DFT results

orthorhombic Li2PdO2 (space group No. 71); DFT-PBEsol; computed VBM–CBM gap: 1.19 eV
AgCrTe2 (space group R3m), +3% biaxial strain in the (0001) plane; DFT-PBE; ε_⊥ (normal to the (0001) plane): -2.617 %
orthorhombic W2PtNi (space group No. 47), biaxially strained by +1.5% in the (001) plane, cell otherwise fixed; DFT-PBE (remark: without LO-TO splitting); highest optical phonon frequency at Γ: 210 1/cm
Ni3In2S2 (space group R-3m), -1.5% uniaxial strain along [0001]; DFT-PBE; mean density of states in a window of roughly ±0.2 eV centred on E_F: 0.477 states/eV per atom; strain-induced change in total energy: 1.295 meV/atom; tension-positive uniaxial stress: -1.639 GPa
hexagonal KCl (space group No. 194); PET-OMAD-S (machine-learned potential); ΔE relative to the B1 phase: 49.78 meV/atom
half-Heusler ScPtSb; revPBE; computed VBM–CBM gap: 0.72 eV
WSnSe4 (space group P-6m2); rev-vdW-DF2; incompressibility: 38 GPa
MoReTe4 (space group P-6m2); r²SCAN+rVV10; mean density of states in a window of roughly ±0.2 eV centred on E_F: 0.629 states/eV per atom
TaVO5 (space group Cmmm), at 1.5 GPa; DFT-PBEsol; atomic volume: 16.9 A^3/atom; vs measured: TaVO5 (Pnma) at ambient pressure: volume = 16.19 Å³/atom (diffraction)
trigonal Ni2SSe (space group No. 156); DFT-PBEsol (remark: without LO-TO splitting); highest optical phonon frequency at Γ: 378 1/cm
monoclinic Al4P3As (space group No. 6), -1.5% isotropic strain within the (100) plane; DFT-PBEsol (remark: doubtful); orientationally averaged effective hole mass (harmonic average): 0.451 mₑ
rhombohedral TlNdTe2 (space group No. 166); DFT-PBEsol; crystal density: 7.280 g/cm³; mean NN distance: 3.197 Å; unit cell dimension a: 4.478 Å; unit cell dimension c: 23.80 Å; Tl-site bond length averaged over the 6 nearest neighbours: 3.394 Å; vs measured: density = 6.9 g/cm³ (α-NaFeO2 type, X-ray density), a = 4.56, c = 24.22 Å (α-NaFeO2 type)
monoclinic La4Y2O9 (space group No. 12), +3% isotropic strain within the (001) plane; LAK (remark: doubtful); orientationally averaged effective hole mass (harmonic average): 3.843 mₑ
monoclinic Ga7P4Sb3 (space group No. 8), 48% unlike-species pairs, Cm ordering; DFT-PBEsol (remark: doubtful: it includes the strain energy of another functional's geometry); formation enthalpy: -0.23 eV atom⁻¹
cubic Ba2ZrPbO6 (space group No. 225); r²SCAN+rVV10; computed VBM–CBM gap: 2.41 eV
cubic CsPbCl3 (space group No. 221); PBE+D3(BJ); modulus of rigidity (Hill average): 10.48 GPa; VRH-averaged elastic modulus E: 27.44 GPa; C11: 56.89 GPa; C12: 7.57 GPa; C44: 5.40 GPa; vs measured: shear modulus = 5.67 GPa (cubic perovskite, 323 K, Hill average of single-crystal constants, pulse ultrasonic elastic constants), C44 = 5.04 GPa (by ultrasound)
trigonal GeSi2C2Sn (space group No. 156); rSCAN; mean density of states in a window of roughly ±0.2 eV centred on E_F: 0.110 states/eV per atom
monoclinic InGa3Al2N6 (space group No. 8), +2% [010] uniaxial strain; PET-OMAD-S+D3(BJ) (machine-learned potential); strain-induced change in total energy: 3.510 meV/atom; tension-positive uniaxial stress: 4.888 GPa
monoclinic Sn3Si5 (space group No. 15), uniaxial ε_[100] = -3.6%, ε_⊥ = 0; PET-OMat-S (machine-learned potential); strain-induced change in total energy: 13.42 meV/atom; tension-positive uniaxial stress: -4.797 GPa
orthorhombic NbW3Se8 (space group No. 44), -1% isotropic strain within the (010) plane; DFT (LDA) (remark: doubtful); mean density of states in a window of roughly ±0.4 eV centred on E_F: 0.272 states/eV per atom
ScGaAlN3 (space group I4mm), -3% biaxial strain in the (001) plane; DFT (LDA); atomic volume: 9.2 A^3/atom
orthorhombic Ni2AuAg (space group No. 25); DFT-r2SCAN; total magnetic moment per atom: 0.25 μB per atom
Sr2HfSnO6 (space group Fm-3m); revPBE; electron effective mass m*: 0.34 mₑ
rhombohedral Al4HfZrC5 (space group No. 160); MACE-MPA-0 (machine-learned potential); incompressibility: 194 GPa
monoclinic InGa3As2Sb2 (space group No. 6), -3% isotropic strain within the (001) plane; DFT-PBE; unit cell dimension a: 7.267 Å; cell length b: 4.176 Å; unit cell dimension c: 7.590 Å; crystal density: 5.461 g/cm³; mean NN distance: 2.561 Å; d_min(Ga–first shell): 2.525 Å
orthorhombic In5Sb4As (space group No. 44); PET-MAD-S 1.6 (machine-learned potential); formation enthalpy: -0.26 eV atom⁻¹
hexagonal WC (space group No. 187); DFT-PBEsol; incompressibility: 410 GPa; vs measured: bulk modulus = 384 GPa (WC type)
L10 NiFe (space group P4/mmm), -0.5% biaxial strain in the (001) plane; DFT-PBE; atomic volume: 11.2 A^3/atom; vs measured: unstrained NiFe (P4/mmm): volume = 11.49 Å³/atom (diffraction)
hcp Pt (space group No. 194); DFT-r2SCAN; mean density of states in a window of roughly ±0.2 eV centred on E_F: 1.600 states/eV per atom
cubic Sr2CuSbO6 (space group No. 225), uniaxial ε_[001] = +2%, ε_⊥ = 0; DFT-PBEsol; mean NN distance: 2.124 Å; d_min(Cu–first shell): 1.945 Å; d_max from Cu to its first coordination shell: 2.036 Å
trigonal Hg2Mg2S3Se (space group No. 156); DFT-PBE; atomic volume: 25.9 A^3/atom
monoclinic BaTiF6 (space group No. 10); DFT-PBE (remark: doubtful); electron effective mass m*: 1.52 mₑ